Simulation summary

[QSGW] ordered CaSe0.8Te0.2 in I4/m, tetragonal: computed minimum direct band gap = 4.441 eV
[HSE12] ordered GeSe0.5Te0.5, 2D sheet: computed minimum direct band gap = 1.128 eV
[optB88-vdW] CdGeCl6 in R-3: computed minimum direct band gap = 1.079 eV
[QSGW] rutile MgF2 in P42/mnm, +2% biaxial strain in the (110) plane: computed minimum direct band gap = 13.53 eV [expt.: unstrained MgF2 (P42/mnm): band gap = 12.0 eV]
[AM05] SiC7 in Cm: computed minimum direct band gap = 2.827 eV
[r2SCAN] Bi2Si3O9 in P63/m, +1.2% uniaxial strain along [1-100]: computed minimum direct band gap = 4.224 eV
[r2SCAN+D3(BJ)] CH7Ga3O in P-1, at 1.5 GPa: computed minimum direct band gap = 2.916 eV
[rev-vdW-DF2] GeS in Amm2, orthorhombic, lattice fixed to that of SnS: computed minimum direct band gap = 0.713 eV [expt.: unstrained GeS (Pnma): smallest direct gap = 1.7 eV (single crystal, 20 K, photoreflectance)]
[LMBJ] ordered Cd0.25Zn0.75O in P-4m2, tetragonal: computed minimum direct band gap = 2.110 eV [expt.: Cd0.25Zn0.75O (alloy, P63mc): band gap = 2.46 eV (film, near-band-edge luminescence)]
[M05] CdI2-type SiS2 in P-3m1, trigonal: computed minimum direct band gap = 3.587 eV, median photon energy of the optical transitions = 8.222 eV
[mBEEF] Li2SiTeO6 in R3: computed minimum direct band gap = 4.525 eV
[DD-r2SCANH] SO2 in Aea2, at 2 GPa: computed minimum direct band gap = 7.126 eV
[HSE06+D3(BJ)] gamma-SeO2 in Pmc21, orthorhombic, -2% biaxial strain parallel to (001): computed minimum direct band gap = 5.480 eV
[WC] KAuS2O8 in P-1, triclinic: computed minimum direct band gap = 2.089 eV
[RS-DDH] urea phase IV (CH4N2O), at p = 0.5 GPa: computed minimum direct band gap = 9.090 eV
[PBEsol] BaLu2O4 in Fd-3m, cubic: computed minimum direct band gap = 3.138 eV
[mBJ] C7H10O5 in P21, monoclinic: computed minimum direct band gap = 6.595 eV
[evGW0@PBEsol] ordered Cd0.375Hg0.625O in P1, triclinic, at p = 8 GPa: computed minimum direct band gap = 1.385 eV
[HSE06] BaCdTiSe4 in P21/m, monoclinic: computed minimum direct band gap = 2.528 eV
[r2SCAN] Pb5GeSe3S3 in P4/mmm, on the lattice of Pb5SnSe3S3: computed minimum direct band gap = 0.617 eV
[HSE06] Zr2N2Te in Immm, orthorhombic: computed minimum direct band gap = 1.325 eV, median photon energy of the optical transitions = 5.311 eV
[r2SCAN0] BaZnO2 in P4/nmm: computed minimum direct band gap = 5.232 eV
[evGW0@r2SCAN] Pb4CdS3Se2 in I4/mmm, tetragonal, uniaxial ε_[001] = +2.4%, ε⊥ = 0: computed minimum direct band gap = 1.187 eV
[M06-2X] cubic SnTe, +1.5% uniaxial strain parallel to [111]: computed minimum direct band gap = 2.243 eV [expt.: unstrained SnTe (NaCl type, Fm-3m): band gap = 0.18 eV (at L)]
[RS-DDH] C6H4Br2S in P21/c, monoclinic, at p = 1.5 GPa: computed minimum direct band gap = 4.209 eV
[RS-DDH] LaYbH2O4 in Pm, monoclinic (remark: 4f levels left out): computed minimum direct band gap = 6.317 eV, median photon energy of the optical transitions = 12.37 eV
[LDA] SrAl2O4 in P21, -1% biaxial strain in the (010) plane: computed minimum direct band gap = 4.275 eV [expt.: unstrained SrAl2O4 (P21): optical gap = 6.5 eV (onset of fundamental absorption in VUV spectra)]
[SCAN+rVV10] CI3F in Pnma, at 4.5 GPa: computed minimum direct band gap = 1.874 eV
[HSE06+D3(BJ)] C20H10N4S2 in P-1, at 2 GPa (remark: doubtful: the cell isn't fully relaxed): computed minimum direct band gap = 1.365 eV
[r2SCAN+D3(BJ)] C10H14N4O3 in P-1, triclinic, at p = 2 GPa: computed minimum direct band gap = 2.768 eV
[HSE06+D3(BJ)] C18H16S2 in P21/c, monoclinic, at p = 3 GPa (remark: doubtful: the cell isn't fully relaxed): computed minimum direct band gap = 3.350 eV, mh* (harmonic average over directions) = 2.608 m0
[HSE06] Cu4Zr2Te5S in Cm: computed minimum direct band gap = 0.818 eV